Crystal, Symmetry, System, Method, Remark, Result, experiment
K₂PtTe, P6₃/mmc, -, r²SCAN, -, formation energy per atom -0.6 eV atom⁻¹, -
Mg₃Sc₂Si₃O₁₂, I4̄2d, -, r²SCAN, -, formation energy per atom -3.2 eV atom⁻¹, -
rutile CrO₂, -, -, r2SCAN+U, -, ρ_calc 4.90 g/cm3; energy above the convex hull of competing phases -26 meV per atom; electronic density of states at the Fermi level N(E_F) 0.14 per eV per atom, "density = 4.89 g/cm³ (rutile, X-ray density)"
Ca₂RuTcO₆, P2₁/c, -, r²SCAN, -, formation energy per atom -2.2 eV atom⁻¹, -
NaCuNiF₆, P2₁, -, r2SCAN+U, -, maximum magnetic moment on an individual atom 1.61 μ_B; saturation magnetization 0.00 T; energy advantage of parallel spin alignment over the best alternative arrangement -146.3 meV per magnetic atom, -
Ag₂Mn₃O₈, C2, -, r2SCAN+U, -, mean atomic volume 11 Å^3/atom, -
NaAgMnCl₄, P2/m, -, r2SCAN+U+rVV10, the magnetic order is undecided, magnetic moment 0.0 Bohr magnetons per atom, -
Eu2SiO4, C2/m, -, r2SCAN+rVV10, -, maximum magnetic moment on an individual atom 6.70 μ_B; saturation magnetization 1.71 T; energy advantage of parallel spin alignment over the best alternative arrangement 3 meV per magnetic atom, "Eu2SiO4 (P21/c): ordered moment = 6.36 μB (for Eu, saturation magnetization per Eu ion); Eu2SiO4 (orthorhombic, Pnma): saturation moment per atom = 1.71 μB (powder, 0 K)"
NaPt₂Se₃, R3̄m, -, r²SCAN, -, formation energy per atom -0.7 eV atom⁻¹, -
Zr₆Pt₁₆Si₇, Fm3̄m, compare: mixture, RPBE against the same mixture, -, RPBE energy relative to the mixture of competing phases 50 meV per atom, -
beta-Se₂Br₂, -, -, r2SCAN+D4, -, mean atomic volume 33 Å^3/atom, volume = 32.36 Å³/atom (diffraction)
TiOsSi, Pnma, nonmagnetic calculation, r²SCAN, -, mean atomic volume 15 Å^3/atom, -
CsHg3SbO6, R-3, -, HSE, -, calculated smallest valence-to-conduction band separation at the same k-point 3.37 eV, -
inverse spinel NiIn₂S₄, Imma, -, GGA-PBE, -, maximum magnetic moment on an individual atom 1.14 μ_B; saturation magnetization 0.00 T; energy advantage of parallel spin alignment over the best alternative arrangement -99 meV per magnetic atom, -
LaAuOS, P4/nmm, -, r2SCANh, -, calculated E_gap 1.3 eV, -
BaSrI₄, Pmc2₁, -, r2SCAN+rVV10, -, magnetic moment 0.0 Bohr magnetons per atom, -
Pd₂CdAs, Cmcm, -, r²SCAN, -, ρ_calc 9.78 g/cm3; energy above the convex hull of competing phases 61 meV per atom; crystal binding energy relative to isolated atoms 3.39 eV atom⁻¹; electronic density of states at the Fermi level N(E_F) 0.35 per eV per atom, -
Na₆AuBi₂, P6₃/mcm, -, r²SCAN, -, ρ_calc 5.19 g/cm3; energy above the convex hull of competing phases 182 meV per atom; crystal binding energy relative to isolated atoms 1.91 eV atom⁻¹; electronic density of states at the Fermi level N(E_F) 0.27 per eV per atom, -
NaAlS₂, I4̄2d, -, r2SCAN+rVV10, -, mean atomic volume 22 Å^3/atom, -
Yb₂AuSb, Fm3̄m, nonmagnetic calculation, GGA-PBE, -, ρ_calc 10.75 g/cm3; crystal binding energy relative to isolated atoms 3.18 eV atom⁻¹; electronic density of states at the Fermi level N(E_F) 0.22 per eV per atom, -
NbMo₂O₆, P4₂/mnm, -, r²SCAN, -, magnetic moment 0.0 Bohr magnetons per atom, -
Pb₂HgCl₆, P6̄2m, -, r2SCAN+rVV10, -, formation energy per atom -1.2 eV atom⁻¹, -
Ca₂FeO₄, P31m, "double counting: following, kelvin: 600", PBEsol+DMFT at 600 K, -, relative spectral weight of the magnetic ions at the poorer edge of that gap 41 %, -
Ti₆Mn₇H₂, C2, -, r²SCAN, -, mean atomic volume 13 Å^3/atom, -
Ac₅SbSe₄, I4/mmm, -, r2SCAN+rVV10, -, magnetic moment 0.0 Bohr magnetons per atom, -
Cr₄B₁₁, R3m, -, GGA-PBE, -, ρ_calc 4.81 g/cm3; energy above the convex hull of competing phases 48 meV per atom; crystal binding energy relative to isolated atoms 6.00 eV atom⁻¹; electronic density of states at the Fermi level N(E_F) 0.34 per eV per atom, -
SrMg₂N₂, P3̄m1, -, GGA-PBE, -, mean atomic volume 15 Å^3/atom, -
Mg₂ScTaO₆, R3, -, HSE, -, formation energy per atom -3.1 eV atom⁻¹, -
RbFeBr₃, Pm3̄m, -, HSE, -, magnetic moment 0.0 Bohr magnetons per atom, -
Ba2CrF6, I4/mmm, -, r²SCAN, -, formation energy per atom -3.7 eV atom⁻¹, -
Ba2GdWO6, C2/m, -, r2SCAN+U, -, formation energy per atom -3.1 eV atom⁻¹, -
Li₂Co₃TeO₈, C2/m, -, r2SCAN+U, -, ρ_calc 5.16 g/cm3; energy above the convex hull of competing phases 38 meV per atom, -